Formula & Space group & System & experiment & Theory & Computed energy gap [eV] \\
\hline
M-type LuTaO4 & - & - & - & DD-r2SCANH with spin-orbit coupling & 6.65 \\
monoclinic LiNiScV2O8 & Cm & - & - & r2SCAN+U & 3.14 \\
Ca3HgTl & P42/mnm & - & - & r2SCAN & 0.00 \\
tetragonal BAsS4 & I-4 & - & - & HSE06 & 2.29 \\
trigonal MgI2 (magnesium iodide) & P-3m1 & - & - & PBE & 3.63 \\
hexagonal Hf2S (hafnium sulfide) & P63/mmc & - & - & r2SCAN+D4 & 0.00 \\
Ti8Mo & P-62m & - & - & r2SCAN & 0.00 \\
rhombohedral Li3Fe(O2)3 & R-3 & - & - & r2SCAN+U & 2.25 \\
tetragonal La2SnSe3 (lanthanum tin selenide) & P-4m2 & - & - & HSEsol & 0.17 \\
rhombohedral NaBe2(BO3)F2 & R32 & - & - & HSE06 & 7.94 \\
K2AuAs & Cmcm & - & - & PBE & 1.00 \\
rhombohedral RbNbO3 (rubidium niobium oxide) & R3m & - & - & r2SCANh & 3.90 \\
rhombohedral BaBi2S4 (barium bismuth sulfide) & R-3m & - & - & r2SCAN+rVV10 & 1.28 \\
rhombohedral KSnBr3 (potassium tin bromide) & R3c & - & - & DD-RSH-CAM with spin-orbit coupling & 3.24 \\
monoclinic K4As2O7I2 & C2 & - & - & HSE06 & 3.05 \\
orthorhombic LuZrB8 (lutetium zirconium boride) & Cmmm & spin-restricted & - & r2SCAN & 0.00 \\
orthorhombic K2Ni3Te4 (potassium nickel telluride) & Fmmm & - & - & HSE06 & 1.01 \\
tetragonal CdZnS2 (cadmium zinc sulfide) & I-42d & - & - & HSEsol & 2.54 \\
hexagonal Bi2Ge2Te5 & P-3m1 & - & - & HSE06 & 0.98 \\
ZnMn4S5 & Imm2 & - & - & r2SCAN & 2.18 \\
monoclinic K3BaCu7S6 (potassium barium copper sulfide) & C2/m & - & - & r2SCAN & 0.34 \\
CsMgCl3 & P63/mmc & - & band gap = 8.5 eV & r2SCAN+rVV10 & 6.15 \\
monoclinic Cu2MnF6 (copper manganese fluoride) & P21/c & - & - & r2SCAN+U & 0.32 \\
CoWN2 & P63mc & - & - & r2SCAN & 0.00 \\
monoclinic Hg2Si2O5 & C2 & - & - & r2SCANh & 4.22 \\
orthorhombic YIn2N3 (yttrium indium nitride) & Cmc21 & - & - & HSE06 & 2.22 \\
CaMnTc2O6 & P21/m & - & - & r2SCAN+U & 1.16 \\
monoclinic KYSiS4 & P21 & - & - & DD-RSH-CAM with spin-orbit coupling & 4.75 \\
Sr2ScIrO6 double perovskite & - & - & - & r2SCAN & 0.00 \\
CoCl2 & P42/nmc & - & CoCl2 (R-3m): optical gap = 3.35 eV (single crystal, charge-transfer absorption edge) & r2SCAN+U+rVV10 & 3.24 \\
tetragonal K4MnAsCl3 & P4/nmm & - & - & PBE & 0.54 \\
PbIF & P4/nmm & - & - & HSE06 with spin-orbit coupling & 2.23 \\